Calculated properties

[rev-vdW-DF2] monoclinic Pb₇SnS₂Se₆ in Pm: calculated minimum direct band gap = 0.182 eV
[GW (G0W0 from PBE)] orthorhombic HfSiO₄ (hafnium silicate) in Cmmm, under 6 GPa pressure: calculated minimum direct band gap = 3.804 eV
[GW (G0W0 from LDA)] 2H-tin disulfide, (0001) in-plane biaxial strain of +1.6%: calculated minimum direct band gap = 2.120 eV [observed: unstrained SnS2 (CdI2 type, P-3m1): smallest direct gap = 2.88 eV (single crystal, forbidden direct transitions, optical absorption)]
[HSE06@PBE] InSb₃Se₃Te₃, ultrathin sheet: calculated minimum direct band gap = 1.175 eV
[revPBE] trigonal ordered Sc₀.₅Al₀.₅N in P3m1: calculated minimum direct band gap = 3.146 eV
[GFN1-xTB (tight binding)] rhombohedral ordered Sn₀.₁Si₀.₉ in R3m, +0.75% shear deformation between [11-20] and [0001] (remark: doubtful: the gap is so narrow that the bands may be crossed or inverted): calculated minimum direct band gap = 0.591 eV
[PBE] rock-salt aluminum nitride, (111) in-plane biaxial strain of +0.8%: calculated minimum direct band gap = 5.488 eV [observed: AlN (F-43m): smallest direct gap = 5.93 eV (film, spectroscopic ellipsometry)]
[PBEsol] Rh2O3(II)-type gallium(III) oxide: calculated minimum direct band gap = 2.567 eV [observed: Ga2O3 (β, C2/m): smallest direct gap = 4.9 eV (ARPES)]